First-principles data

Rh<sub>8</sub>IrRuV<sub>2</sub> [C2/m, monoclinic] (+3.6% shear deformation between [100] and [010]) was studied in DFT-r2SCAN, where its calculated band gap equals 0.0 eV.
In<sub>2</sub>AsP [P4/mmm, tetragonal] was studied in r²SCAN+D3(BJ), where its density of states within about 0.2 eV of the Fermi level equals 0.554 states/eV per atom.
Al<sub>2</sub>GaBSb<sub>4</sub> [Imm2, orthorhombic] was studied in DFT-r2SCAN, where its formation energy equals 0.3 eV per atom.
PtZrHfS<sub>6</sub> [P3m1, trigonal] was studied in HSE06+D3(BJ) (remark: doubtful: it includes the strain energy of another functional's geometry), where its formation energy equals -1.4 eV per atom.
La<sub>3</sub>O<sub>4</sub>At [P4/mmm, tetragonal] was studied in HSE06+BSE, where its reflectance at 589 nm equals 15.06 % and its refractive index at 589 nm equals 2.269.
Ir<sub>5</sub>Ti [F-43m, cubic] (lattice fixed to that of TiCo<sub>5</sub>) was studied in DFT-r2SCAN, where its Poisson's ratio (Hill average) equals 0.358, its longitudinal speed of sound in a polycrystal equals 7.323 km/s, its transverse speed of sound in a polycrystal equals 3.442 km/s and its elastic Debye temperature equals 506.5 K.
Zn<sub>4</sub>Sr<sub>3</sub>Si<sub>2</sub> [C2/m, monoclinic] (under 3 GPa pressure) was studied in DFT-PBEsol, where its volume equals 22 Å³ per atom.
Experimentally, N2 (Pa-3) has an optical gap of 8.5 eV (film, 6 K, VUV absorption). Within HSE06+D3(BJ), alpha-nitrogen (N) (uniaxially strained by -3.6% along [110], zero transverse strain) is found to have a calculated band gap of 9.3 eV.
Within DFT-r2SCAN, Ga<sub>2</sub>Co<sub>2</sub>Ba [I4/mmm, tetragonal] (remark: doubtful: it includes the strain energy of another functional's geometry) is found to have a formation energy of -0.1 eV per atom.
Fe<sub>2</sub>NbCa<sub>3</sub>S<sub>9</sub> [P-3m1, trigonal] was studied in DFT-r2SCAN, where its net magnetic moment equals 0.6 μB per atom.
Within DFT-PBEsol, NiFr<sub>2</sub>F<sub>6</sub> [Fm-3m, cubic] (+0.75% isotropic strain within the (001) plane) is found to have a calculated band gap of 1.6 eV.
Ni<sub>3</sub>Pd<sub>3</sub>Fe<sub>2</sub> [Pmmm, orthorhombic] was studied in DFT-PBEsol, where its bulk modulus equals 209 GPa.
PuGe<sub>2</sub> [C2/c, monoclinic] was studied in DFT-PBEsol, where its largest spin moment on one atom equals 4.960 μB.
Within PBEsol+DMFT, VZrSe<sub>4</sub> [P2/m, monoclinic] is found to have a largest lasting moment of a d shell in the paramagnet of 1.122 μB, a largest instantaneous moment of a d shell of 2.035 μB and a mass enhancement of the quasiparticles of 1.939.
AuLiRbBr<sub>4</sub> [Pmmm, orthorhombic] was studied in MS-PBEl (remark: doubtful: it includes the strain energy of another functional's geometry), where its formation energy equals -0.9 eV per atom.
Within DFT-HSE06, BaSiP<sub>2</sub>O<sub>8</sub> [C2/m, monoclinic] (-2.4% isotropic strain within the (001) plane) (remark: doubtful: two programs disagree under PBEsol) is found to have an energy relative to the unstrained cell of 13.75 meV/atom.